C5GeSi4 [P21, #4]
functional: the study of doping limits (r2SCAN, against HSE06's band edges)
p-type doping limit above the VBM: -0.65 eV
n-type doping limit below the CBM: -0.54 eV

TiSi [I41/amd]
functional: r2SCAN
formation energy per atom: -0.78 eV/atom
lab value: TiSi (Pnma): formation enthalpy = -145 kJ/mol (direct reaction calorimetry)

Ga2Ni [Fm-3m, #225]
functional: RPA on RPBE's orbitals, for r2SCAN's lowest face
surface energy in the random phase approximation: 1.43 J/m2

AsGaSZn [Pmm2, #25]
functional: r2SCAN
V/N: 21.2 Å3/atom